Computed values

Compound; Symmetry; Method; Computed smallest direct gap [eV]; measured
CuBiSeCl2; Cmcm; HSEsol; 1.646; CuBiSeCl2 (Pnma): band gap = 1.33 eV (powder, 300 K, diffuse reflectance)